crystal & space group & case & method & remark & result & experiment \\
\hline
Ta$_5$Rh & No. 123 & biaxially strained by +2% in the (001) plane & HSE12 & - & density of electronic states g(E) within roughly 0.2 eV on either side of the Fermi level 0.620 states/eV per atom; strain energy 13.63 meV/atom; average in-plane normal stress (+ tensile, − compressive) 6.414 GPa & - \\
Ga$_2$Al$_2$B$_3$As$_7$ & No. 119 & - & PET-OMAD-S (machine-learned potential) & - & softest optical mode frequency at q = 0 (negative if unstable) 52.93 cm⁻¹; mean κ$_{lat}$ (T = 300 K) 35.26 W/m-K; lattice thermal conductivity κ$_⊥$ (normal to c) at 300 K 43.61 W/m-K; isotropic average of the lattice thermal conductivity tensor at 300 K in the absence of isotopic disorder 36.38 W/m-K & - \\
Cu$_2$CdSnSeSTe$_2$ & No. 8 & - & BEEF-vdW & - & enthalpy of formation -0.29 eV atom⁻¹ & - \\
ScPd5P & P4/mmm & - & PBEsol & - & intrinsic resistivity at 300 K 19.5 μΩ-cm & - \\
LaAu$_2$ZnSi & No. 119 & - & r2SCAN+SOC & - & mean atomic volume 20.2 Å³/atom & - \\
KTlH$_2$Cl$_4$ & No. 97 & - & HSE06 & - & calculated bandgap 5.19 eV & - \\
In$_2$AlPSb$_2$ & No. 119 & - & PBEsol & - & enthalpy of formation -0.10 eV atom⁻¹ & - \\
CuBr3 & R-3m & - & HSE06 & - & softest optical mode frequency at q = 0 (negative if unstable) -68.78 cm⁻¹ & - \\
Zr2AgAl3 & R-3m & - & r2SCAN & - & density of electronic states g(E) within roughly 0.2 eV on either side of the Fermi level 0.768 states/eV per atom; free-carrier plasma energy averaged over all directions 2.944 eV; in-plane Drude plasma frequency 3.008 eV; ω$_p$ ∥ c 2.811 eV; mean ρ$_0$ × λ over crystal directions 19.30 10⁻¹⁶ Ω m²; in-plane ρ$_0$ × λ (⊥ c) 18.58 10⁻¹⁶ Ω m² & - \\
YAgGa$_2$Al & No. 119 & - & r2SCAN & - & density of electronic states g(E) within roughly 0.2 eV on either side of the Fermi level 0.195 states/eV per atom; G$_{VRH}$ 56.39 GPa; modulus of elasticity (Hill average) 140.1 GPa; elastic constant C$_{11}$ 156.4 GPa; elastic constant C$_{12}$ 48.51 GPa; elastic constant C$_{13}$ 56.12 GPa & - \\
Sr$_2$TeBrCl & No. 156 & - & HSE06+D3(BJ) & - & mean atomic volume 32.3 Å³/atom & - \\
tetragonal PbTiO$_3$ & No. 99 & - & HSE06 & - & mean atomic volume 13.6 Å³/atom & volume 12.63 Å³/atom (diffraction) \\
Mg$_3$Pd$_6$Ag$_2$Au & No. 12 & - & r2SCAN & - & mean atomic volume 15.8 Å³/atom & - \\
Fe$_2$BiSbO$_8$ & No. 71 & - & PBEsol+DMFT & - & max. long-lived d moment (PM state) 4.699 Bohr magnetons; instantaneous d-shell moment (maximum over sites) 4.728 Bohr magnetons & - \\
SrCa₂AuN & #123 & - & PET-OMAD-S (machine-learned potential) & - & mean atomic volume 23.3 Å³/atom & - \\
CdAs2 & I4122 & - & HSE06@PBE & - & calculated bandgap 0.86 eV & band gap 0.99 eV (300 K, optical absorption) \\
KClF$_6$ & No. 148 & - & PBEsol & doubtful: two programs disagree under PBEsol & mean atomic volume 14.7 Å³/atom & - \\
α-Ti & No. 194 & -1% uniaxial strain parallel to [11$\bar{2}$0] & GFN1-xTB (tight binding) & without LO-TO splitting & ω$_{max}$(Γ) 307 cm⁻¹ & - \\
Ga$_2$MoWO$_8$F$_2$ & No. 115 & +1.6% uniaxial strain parallel to [100] & HSE06 & without LO-TO splitting & ω$_{max}$(Γ) 1041 cm⁻¹ & - \\
WNb & No. 227 & - & r2SCAN & - & intrinsic resistivity at 300 K 6.0 μΩ-cm & - \\
Y$_6$ZnGeN$_8$ & No. 111 & - & HSE06 & - & calculated min. direct gap 1.480 eV & - \\
In$_5$PSb$_4$ & No. 44 & - & PBEsol & - & Debye temperature derived from elastic moduli 207.7 K & - \\
Mg$_4$GeSe$_5$ & No. 87 & (001) biaxial strain, ε$_∥$ = +1.5%, ε$_⊥$ = 0 & r2SCAN & without LO-TO splitting & ω$_{max}$(Γ) 214 cm⁻¹ & - \\
CaO & No. 194 & - & PBEsol & - & G$_{VRH}$ 64.39 GPa; modulus of elasticity (Hill average) 161.8 GPa; elastic constant C$_{11}$ 203.5 GPa; elastic constant C$_{12}$ 77.12 GPa; elastic constant C$_{13}$ 32.53 GPa & CaO (Fm-3m): shear modulus 81 GPa, Young's modulus 181 GPa (polycrystal, 273 K) \\